Computed values

compound & symmetry & system & experiment & theory & remark & result \\
\hline
La1 O8 Ta2 Y1 & P2 & neutral point defect Ta_i, 24-atom cell, from the pure elements & - & SevenNet-0 (machine-learned potential) & - & E_f 4.75 eV \\
PbMg5S2Se4 & Cm & - & - & r2SCAN & - & unit-cell edge length a 18.12 Å; b 4.179 Å; cell parameter along the c axis 8.682 Å; mass per unit volume 3.667 g/cm^3; average distance from each atom to its closest neighbor 2.536 Å; angle between the a and c axes of the conventional cell 102.4 degrees \\
Hf1 N6 Nb4 Ta1 & Pm & point defect P_N (next to 1 Hf, 3 Nb and 2 Ta), 1 in 12 & - & r2SCAN & - & DOS within ~0.4 eV of EF 0.289 states/eV per atom \\
TaWS4 & Cm & sheet, 1 layer & - & PBE+D3(BJ) & - & cleavage energy Ecl 0.57 J m⁻² \\
Al2 Ga1 Ti3 & P2/m & (001)-oriented surface, 20.8 Å film & - & LDA & doubtful: it includes the strain energy of another functional's geometry & surface energy per unit area 1.97 J m⁻² \\
nickel (Ni) & - & (001)-oriented surface, 15.8 Å film & - & PBEsol & - & total density of states (TDOS) at EF 1.854 states/eV per atom; DOS spin polarization near EF -82.08 %; largest on-site spin moment 0.735 μ_B \\
Mo1 Ti1 & P21/m & (001)-oriented surface, 10.1 Å film & - & PBEsol & - & work function 3.48 eV \\
Au1 Ge1 Sc1 & P63mc & - & - & MACE-MPA-0 (machine-learned potential) & - & enthalpy of formation -0.73 eV per atom \\
Ga1 In2 Te3 & P-3m1 & neutral point defect V_In, 24-atom cell & - & r2SCAN & - & average outward movement of the atoms coordinating the defect site 0.053 Å; greatest distance moved by any host atom 0.181 Å \\
SrSnN2 & P4/nmm & (100) surface, 4.0 Å film & - & TPSS & - & E_vac − E_VBM 3.42 eV \\
YSc2N3 & Pmmm & Ti substituting for Y, 1 in 4 & - & SevenNet-0 (machine-learned potential) & - & substitution energy -0.25 eV \\
InGaN2 & R3m & (11-20) surface, 5.1 Å film & - & PBE & - & E_vac − E_VBM 5.11 eV \\
W2Mo & I4/mmm & (001) surface, 9.4 Å film & - & WC & - & DOS within ~0.2 eV of EF 1.020 states/eV per atom \\
rock-salt PbTe & Fm-3m & (001) surface, 16.1 Å film & - & PBEsol & - & surface energy per unit area 0.25 J m⁻² \\
PtAs2 & Pa-3 & Co substituting for Pt, 1 in 8 & - & PBEsol & doubtful & substitution energy 0.94 eV \\
gallium phosphate (GaPO4) & I-4 & - & GaPO4 (P3121): band gap = 7.1 eV & HSE06@PBE & - & computed widest gap in the density of states around EF 6.749 eV; computed energy gap between occupied and unoccupied states 6.749 eV \\
rock-salt lead sulfide & Fm-3m & (001)-oriented surface, 11.7 Å film & bulk PbS (rocksalt, Fm-3m): smallest direct gap = 0.41 eV (300 K) & GLLB-SC & - & computed Eg^dir 2.169 eV \\
Mg1 O6 P1 V1 & Cm & - & - & LDA & - & V–neighbour distance averaged over the 4 closest atoms 1.757 Å; P–neighbour distance averaged over the 4 closest atoms 1.620 Å \\
alpha-cristobalite silica & P41212 & (100)-oriented surface, 7.6 Å film & SiO2 (amorphous): electron affinity = 0.9 eV (300 K, approximate) & HSE06@PBE & - & electron affinity (EA) 1.82 eV \\
CaF2-type nickel disilicide & - & point defect In_Si, 1 in 16 & - & LDA & - & DOS within ~0.4 eV of EF 0.278 states/eV per atom \\
ordered GaTe0.5Se0.25S0.25 & P3m1 & - & - & r²SCAN+D3(BJ) & doubtful: it includes the strain energy of another functional's geometry & ΔE_mix vs. P-6m2 Ga2TeSe and P-6m2 Ga2TeS 1.716 meV per atom \\
aluminum (Al) & - & - & - & PBEsol & - & DOS within ~0.2 eV of EF 0.407 states/eV per atom; mean Fermi velocity ⟨vF⟩ 14.29 10⁵ m/s \\
S2 Se2 V1 W1 & P3m1 & neutral point defect O_i, 24-atom cell & - & PBE & doubtful & DOS within ~0.4 eV of EF 0.249 states/eV per atom; DOS spin polarization near EF -11.28 % \\
cadmium sulfide (CdS) & - & thin (11-20)-oriented layer, about 8 Å thick, with Se for the outermost S & - & HSE03 & - & computed electronic band gap 2.60 eV \\